tetragonal NaAlSi (P4/nmm, #129) by PBE+D3(BJ) → atomic volume 20.0 Å³/atom; vs measured: volume = 21.03 Å³/atom (diffraction)
Li6InAuS4 (R-3) by PBEsol → atomic volume 18.0 Å³/atom
trigonal Ga3PAs2 (P3m1, #156) by PBE → atomic volume 22.7 Å³/atom
orthorhombic MnHg2Ge2 (Fmmm, #69) by MACE-MPA-0 (machine-learned potential) (remark: not the ground state) → atomic volume 20.7 Å³/atom